DFT results

[HSE] Cs₂AcLaSe₂S₂ in P2/m, no. 10: volume per atom = 35.9 A^3/atom
[PBEsol+D3] LaAu2ZnSi in I-4m2: volume per atom = 19.5 A^3/atom
[r²SCAN] RbGaC₂O₆ in R-3, no. 148: volume per atom = 12.7 A^3/atom
[MACE-MPA-0 (machine-learned potential)] Heusler TiCo₂Ge: volume per atom = 12.2 A^3/atom
[WC] ordered Sn₀.₂₅Ge₀.₇₅Se₂ in C2, no. 5: volume per atom = 28.6 A^3/atom
[GGA-PBEsol] Rb2AcYTe4 in P2/m: volume per atom = 39.1 A^3/atom
[WC] Ti₄AlC₂S in P-6m2, no. 187: volume per atom = 13.0 A^3/atom
[HISS] ZnIn2Se4 in P-42m, +2% biaxial strain in the (001) plane: volume per atom = 27.5 A^3/atom; vs measured: unstrained ZnIn2Se4 (I-4): volume 26.60 Å³/atom (diffraction)
[optB86b-vdW] Ni₆Ga₄AlIn in I4/mmm, no. 139: volume per atom = 12.6 A^3/atom
[GGA-PBEsol] Pb₂CdSn₂S₅ in R-3m, no. 166, under biaxial strain of +1.5% in the (0001) plane: volume per atom = 24.0 A^3/atom
[r²SCAN+rVV10] TiNiCuAl in F-43m, no. 216, under biaxial strain of -1% in the (001) plane: volume per atom = 12.7 A^3/atom
[GGA-PBEsol] YNiB2 in Amm2, +2.25% uniaxial strain along [100]: volume per atom = 13.5 A^3/atom
[r²SCAN+D3(BJ)] bcc SF6 in Im-3m, at 2 GPa (remark: doubtful: two programs disagree under rVV10): volume per atom = 12.2 A^3/atom; vs measured: SF6 (C2/m) at ambient pressure: volume 12.64 Å³/atom (diffraction)
[CHGNet 0.3.0 (machine-learned potential)] SrCuTeF in P4/nmm, no. 129, uniaxial [100] strain of -1.2%: volume per atom = 21.5 A^3/atom
[PET-MAD-S 1.6 (machine-learned potential)] MgCdZn₂Te₄ in I-4, no. 82: volume per atom = 31.3 A^3/atom
[PET-OMAD-S (machine-learned potential)] Cu₅Sn in C2, no. 5: volume per atom = 13.0 A^3/atom